Simulation summary

* LiAgPb$_2$S$_3$ (Cm): r2SCAN meta-GGA (remark: without LO-TO splitting) highest-frequency Γ mode without LO–TO splitting 387 cm^-1
* Rb2NaBi (P63/mmc): DFT-LDA (remark: without LO-TO splitting) highest-frequency Γ mode without LO–TO splitting 145 cm^-1
* Cu2GeSe3 (Fdd2), at 4 GPa: PET-OMat-S (machine-learned potential) atomic volume 21.0 Å³ per atom [measured: Cu2GeSe3 (Cc) at ambient pressure: volume = 21.48 Å³/atom (293 K, diffraction)]
* Al$_5$Sb$_3$Se$_3$ (Pmm2), ε_[010] = +2.4%, uniaxial: HLE17 harmonic average of the effective mass of holes over crystal directions 0.328 m0